Simulation summary

formula	symmetry	system	functional	calculated band gap [eV]	lab value
rock salt PbTe	Fm-3m	+1.5% (001) biaxial strain, out-of-plane dimension fixed	GW (G₀W₀@PBE)	1.10	unstrained PbTe (Fm-3m): band gap = 0.3 eV (approximate)
NiAs-type NiS	-	10 GPa	r2SCAN	0.00	NiS (hexagonal NiAs-type, low-temperature phase, P63/mmc) at ambient pressure: band gap = 0.15 eV (single crystal, optical reflectivity)
rock salt CaO	Fm-3m	-	LDA	3.38	band gap = 7.0 eV (NaCl type, approximate value)
Al₅Nb₃	P4/mmm	-	LDA	0.00	-
Cu₂RhPt	I-4m2	at the lattice parameters of PtAgCu₂	revPBE	0.00	-
Cu₂TaTi	Fm-3m	at the lattice parameters of TiTaMo₂	PBE	0.00	-
LaCdGe	P63/mmc	on the lattice of LaAuGe	PBEsol	0.00	-
wurtzite SiC	-	under biaxial strain of +4.5% in the (10-10) plane	GW (G₀W₀@PBE)	2.75	unstrained SiC (2H, P63mc): band gap = 3.3 eV (indirect)
HgH₂	P4₂/mnm	-	HSEsol	2.28	-
δ-Ni₂Al₃	P-3m1	uniaxially strained by +1% along [0001]	PW91	0.00	-
zinc-blende BeSe	F-43m	-1.5% biaxial strain in the (001) plane	GW (G₀W₀@PBE)	3.64	unstrained BeSe (adamantine, F-43m): band gap = 4.3 eV (300 K)
perovskite-type Sc₃BIn	-	-	PBEsol	0.00	-
SnSi₅	I-4m2	at the lattice parameters of GeSi₅	SCAN	0.27	-
Ca₂PCl	R-3m	-	HSE06@PBE	2.32	-
rhombohedral perovskite NbKO₃	-	under biaxial strain of -0.75% in the (0001) plane	HSE06@PBE	3.95	-
W₂TiTa	P4/mmm	-	PBEsol	0.00	-